First-principles data

| Crystal | Symmetry | experiment | Theory | Remark | Result |
|---|---|---|---|---|---|
| BaO6SrTaZr | #131 | - | GAM | doubtful: it includes the strain energy of another functional's geometry | E_f -2.62 eV per atom |
| MgO8S2Sr | #148 | - | PBEsol | without LO-TO splitting | top zone-centre optical mode 1129 1/cm |
| ZrGe2 | P6222 | ZrGe2 (Cmcm): volume 17.78 Å³/atom (diffraction) | PBEsol | - | mean atomic volume 17.7 Å³/atom |
| Ti3Ru5 | P4/mmm | - | PET-OMat-S (machine-learned potential) | - | E_f -0.35 eV per atom |